GGA-PBEsol run on Cd6S5Se in Cm, +1% biaxial strain in the (001) plane finished: calculated band-gap energy = 0.91 eV
PBE+U run on MnO (manganese(II) oxide) in R3̄m, No. 166 finished: calculated band-gap energy = 1.77 eV; vs lab value: MnO (Fm-3m): band gap 3.6 eV (298 K)
GGA-PBE run on RbCs₃F₄ in Cmmm, No. 65, +1.5% strain applied along the [100] axis finished: calculated band-gap energy = 5.22 eV
HSE run on SnPb₃Se₄ in P4/mmm, No. 123, +2.4% strain applied along the [110] axis finished: calculated band-gap energy = 0.44 eV
HSE06@PBE run on MoWO₆ in P4/n, No. 85, (001) in-plane biaxial strain of +0.5% finished: calculated band-gap energy = 2.02 eV
GW (G₀W₀@PBE) run on Ge₄STe₃ in Pm, No. 6, (010) in-plane biaxial strain of +4.5% (remark: doubtful: the cells may differ in a second way, such as a distortion that only some of them made, so their differences needn't come from the stated change) finished: calculated band-gap energy = 0.53 eV
LDA run on rock-salt zinc oxide in Fm3̄m, No. 225, (001) in-plane biaxial strain of +4.5% finished: calculated band-gap energy = 0.93 eV; vs lab value: unstrained ZnO (hexagonal): band gap 3.3 eV (298 K, direct, approximate)
GGA-PBEsol run on Y₂O₃ (yttria) in R3m, No. 160 finished: calculated band-gap energy = 3.03 eV; vs lab value: Y2O3 (cubic, Ia-3): band gap 5.6 eV
r²SCAN run on Rh₂CdO₄ spinel, in the ZnRh₂O₄ lattice finished: calculated band-gap energy = 1.37 eV
HSE03 run on antiperovskite Ca3PbO in Pm-3m finished: calculated band-gap energy = 0.24 eV
r2SCAN+rVV10 run on Al₂YN₃ in P3̄m1, No. 164, in the YSc₂N₃ lattice finished: calculated band-gap energy = 1.49 eV
PBE0@PBE run on baddeleyite-type TaNO, uniaxial ε_[001] = -3.6%, ε⊥ = 0 finished: calculated band-gap energy = 3.84 eV; vs lab value: unstrained TaNO (P21/c): band gap 2.5 eV (approximate value)
HSEsol run on InCu2GaO4 in P-3m1 finished: calculated band-gap energy = 1.83 eV
GGA-PBE run on PdAuSn8 in C222, +3% biaxial strain in the (100) plane finished: calculated band-gap energy = 0.00 eV
r²SCAN run on Ga2AlNAs2 in I-4m2 finished: calculated band-gap energy = 0.37 eV
HSE06@PBE run on SnHfS₄ in Pmmn, No. 59 finished: calculated band-gap energy = 1.73 eV
AM05 run on BiTlCs₂Cl₆ in Fm3̄m, No. 225 finished: calculated band-gap energy = 2.07 eV
HSE06@PBE run on ZnMgO₂ in P3m1, No. 156, ordering with P3m1 symmetry, 25% of pairs unlike finished: calculated band-gap energy = 3.31 eV; vs lab value: ZnMgO2 (alloy, P63mc): band gap 4.5 eV (film)
revTPSS run on HfTiCSi in R3m, No. 160, at 6 gigapascals finished: calculated band-gap energy = 0.00 eV
r2SCAN+rVV10 run on As₄Se₃S₃, ultrathin sheet finished: calculated band-gap energy = 1.91 eV
HSE06@PBE run on InGaN₂ in Pmn2₁, No. 31, ordering with Pm symmetry, 50% of pairs unlike finished: calculated band-gap energy = 1.60 eV; vs lab value: In0.5Ga0.5N (alloy, wurtzite, P63mc): band gap 1.75 eV (film, 295 K, optical absorption)
HSE06@PBE run on BaSe₃ (barium triselenide) in P4̄2₁m, No. 113, (001) in-plane biaxial strain of +1.5% finished: calculated band-gap energy = 1.80 eV; vs lab value: unstrained BaSe3 (P-421m): band gap 1.6 eV (powder, optical absorption edge)
HSE run on PbZrO₃ (PZO) in P4mm, No. 99 finished: calculated band-gap energy = 3.21 eV
r2SCAN+SOC run on B2 ZnAu in Pm3̄m, No. 221, at 5 gigapascals finished: calculated band-gap energy = 0.00 eV; vs lab value: ZnAu (CsCl type, Pm-3m) at ambient pressure: band gap 0 eV (a metal, no gap)
GGA-PBEsol run on PtIrNa₈O₈ in P4/m, No. 83, +3.6% strain applied along the [110] axis (remark: doubtful: a missing or small moment may come from starting with too little spin, or none) finished: calculated band-gap energy = 0.00 eV
r2SCAN+D3(BJ) run on W₃NbTe₈ in Pm, No. 6 finished: calculated band-gap energy = 0.00 eV
GGA-PBEsol run on ScBCO, ultrathin sheet finished: calculated band-gap energy = 0.39 eV
LDA (VWN) run on AuCu2Bi3 in P-3m1 finished: calculated band-gap energy = 0.00 eV
LDA (VWN) run on PbSnSSe in R3m, +1% biaxial strain in the (0001) plane finished: calculated band-gap energy = 0.00 eV
GGA-PBEsol run on Fe₂La in Fd3̄m, No. 227, spin polarization neglected finished: calculated band-gap energy = 0.00 eV
HSE06@PBE run on cubic perovskite cesium lead triiodide, at 4 gigapascals finished: calculated band-gap energy = 1.08 eV
GW (G₀W₀@PBE) run on PbHgSeTe in P63mc finished: calculated band-gap energy = 0.76 eV